Simulation summary

formula; space group; system; theory; remark; result; measured
triclinic Li2Ca2Br3Cl3; P1; -; DFT (r2SCAN); -; "mean electronic relative permittivity 2.884; long-wavelength refractive index (mean over directions) 1.698"; -
tetragonal Ag2GaAlS4; I-4; -; DFT (PBEsol); -; formation energy -0.6 eV/atom; -
triclinic SnPbSe4O12; P-1; -; SCAN+rVV10; doubtful; mean electron effective mass 2.06 m_e; -
trigonal SnPtSSe3; P3m1; -; RPA@r2SCAN; -; formation energy -0.5 eV/atom; -
tetragonal K3OI; P4/mmm; -; hybrid DFT (HSE06); -; volume 30 Å³/atom; K3OI (Pm-3m): volume = 29.49 Å³/atom (diffraction)
orthorhombic YTi3; Cmcm; -; hybrid DFT (HSE06); doubtful: it includes the strain energy of another functional's geometry; formation energy 0.3 eV/atom; -
Co2Sn3; P-3m1; -; DFT (PBEsol); -; theoretical band gap 0.0 eV; -
orthorhombic TaVIr2O8; Immm; (001)-plane biaxial strain: -1%; DFT (r2SCAN); -; "density of states within about 0.4 eV of the Fermi level 0.305 states/eV per atom; spin polarisation near the Fermi level 23.31 %; largest spin moment on one atom 1.027 μB; energy relative to the unstrained cell 4.847 meV/atom; mean in-plane stress, positive in tension -7.328 GPa"; -
monoclinic Cu2SiSe3; Cc; -; r2SCAN+SOC; -; theoretical band gap 0.7 eV; -
tetragonal LuZrTi2P2; I4mm; -; DFT (PBEsol); -; bulk modulus 138 GPa; -
BaSrCu2; P4/mmm; -; DFT (PBEsol); -; "lowest optical phonon at the zone centre (negative if imaginary) 54.24 cm⁻¹; resistivity from phonons at 300 K (in the basal plane) 32.77 μΩ cm; resistivity from phonons at 300 K (along c) 35.41 μΩ cm; electron-phonon coupling constant λ 0.579; electrons' mean free path at 300 K 4.253 nm"; -
orthorhombic Ta2WMoN4; Amm2; -; PET-OMat-S (machine-learned potential); -; "shear modulus (Hill average) 184.1 GPa; Young's modulus (Hill average) 470.0 GPa; Poisson's ratio (Hill average) 0.276; longitudinal speed of sound in a polycrystal 6.607 km/s; transverse speed of sound in a polycrystal 3.674 km/s; elastic Debye temperature 554.3 K"; -
orthorhombic barium disulfide (BaS2); Immm; -; MS2; -; theoretical band gap 1.5 eV; BaS2 (C2/c): band gap = 2.7 eV (film, 295 K, optical transmission)
Al2InGaPSb3; Amm2; -; PET-MAD-S 1.6 (machine-learned potential); -; volume 28 Å³/atom; -
tetragonal MgMnPt4Au2N2; I4/mmm; fixed MgMnNi4Au2N2 cell; hybrid DFT (HSE06); -; net magnetic moment 0.4 μB/atom; -
tetragonal InAl4PSb4; I-4; -; PET-MAD-S 1.6 (machine-learned potential); -; bulk modulus 54 GPa; -